crystal, space group, system, method, remark, result, experimental value
Sc2AlN3, P-3m1, -0.8% uniaxial strain along [0001], GGA-PBEsol, -, average lateral strain 0.141 %, -
2H delafossite copper(I) gallium oxide, -, -, GW (G0W0 from PBE), -, theoretical minimum direct band gap 2.725 eV, "CuGaO2 (Pna21): band gap = 1.47 eV (powder, diffuse reflectance absorption edge)"
laffittite (AgHgAsS₃), -, -1.6% biaxial strain in the (010) plane, r²SCAN, -, distance from sulfur to the furthest atom in its first coordination sphere 2.934 Å; ε⊥ (normal to the (010) plane) 1.277 %, -
CdCl₂ (cadmium dichloride), P4̄m2, -, PBE+D3(BJ), -, energy difference ΔE with respect to the R3̄m phase 82.59 meV atom⁻¹, -
SnZnS₂ (tin zinc sulfide), P6̄m2, -, rev-vdW-DF2, -, enthalpy of formation -0.53 eV atom⁻¹, -
SbTe, P3̄m1, -, DFT-LDA, -, bulk modulus B0 45 GPa, -
ordered InP₀.₂As₀.₈, R3m, -, PBE+D3(BJ), -, enthalpy of formation -0.18 eV atom⁻¹, -
MgAgCu intermetallic, Imma, +2% uniaxial strain along [010], AM05, -, D(E) averaged from about 0.2 eV below to about 0.2 eV above EF 0.378 states/eV per atom, -
W₂Mo₂S₃Te₅, Pm, -1.5% uniaxial strain along [100], optB88-vdW, -, directionally averaged hole effective mass (harmonic mean) 2.238 m_e; total energy per atom referenced to zero strain 2.298 meV atom⁻¹; longitudinal stress in uniaxial tension (+) or compression (−) -2.035 GPa, -
ThPd₂H₂ (thorium palladium hydride), P6/mmm, -, r²SCAN, -, D(E) averaged from about 0.2 eV below to about 0.2 eV above EF 0.421 states/eV per atom, -
PbSnP₂ (lead tin phosphide), R3m, -, PBE+D3(BJ), -, a 4.019 Å; lattice parameter c 26.16 Å; density ρ 5.280 g/cc; mean distance to the closest neighbouring atom 2.561 Å, -
W₅Ta intermetallic, Cmmm, -, r²SCAN, -, enthalpy of formation -0.04 eV atom⁻¹, -
Mg₂AlGa₃O₈ (magnesium aluminum gallium oxide), R3̄m, -, HSE06@PBE, -, theoretical energy gap 5.24 eV, -
hcp Mg, P63/mmc, +1.5% uniaxial strain along [11-20], PBE+D2, -, D(E) averaged from about 0.2 eV below to about 0.2 eV above EF 0.397 states/eV per atom; longitudinal stress in uniaxial tension (+) or compression (−) 0.122 GPa, -
CuF, Fm-3m, -, GGA-PBEsol, -, cell volume per atom 11.2 Å3/atom, -
Al3As2Sb, P3m1, "+1.5% biaxial strain in the (10-10) plane, other dimensions held", GGA-PBEsol, -, directionally averaged hole effective mass (harmonic mean) 0.210 m_e; total energy per atom referenced to zero strain 5.264 meV atom⁻¹; half-trace of the in-plane stress tensor (compression negative) 2.193 GPa, -
BaSnRu₂O₆ (barium tin ruthenium oxide), P4/mmm, -, GGA-PBE, -, enthalpy of formation -1.30 eV atom⁻¹, -
HfZrTi2O8, Pmm2, -, PBE+U, -, theoretical energy gap 2.90 eV, -
VF2, P42/mnm, -, RPBE, -, largest single-site spin moment (m_max) 2.772 μB, -
VBC, P6̄m2, -1.2% biaxial strain in the (11-20) plane, DFT-LDA, -, ε⊥ (normal to the (112̄0) plane) 0.839 %, -
ZnTe (zinc telluride), -, +2.4% biaxial strain in the (001) plane, GGA-PBE, -, directionally averaged hole effective mass (harmonic mean) 0.161 m_e; total energy per atom referenced to zero strain 5.915 meV atom⁻¹; half-trace of the in-plane stress tensor (compression negative) 1.350 GPa, "unstrained ZnTe (zincblende, F-43m): hole mass = 0.6 m_e"
CaF₂ (calcium difluoride), P4₂/mnm, -, SCAN, -, theoretical energy gap 7.43 eV, CaF2 (Fm-3m): band gap = 12.1 eV
FeS (iron monosulfide), Fm3̄m, -, GGA-PBEsol, not the ground state, D(E) averaged from about 0.2 eV below to about 0.2 eV above EF 1.487 states/eV per atom; avg. Fermi velocity vF 3.044 10⁵ m/s; spin polarization near the Fermi level -64.88 %; Hill shear modulus 34.55 GPa; E_Hill 91.39 GPa; elastic stiffness coefficient c11 232.2 GPa, -
FeBi2S4, Pnma, at 3 GPa, HSEsol, doubtful, theoretical energy gap 1.44 eV, -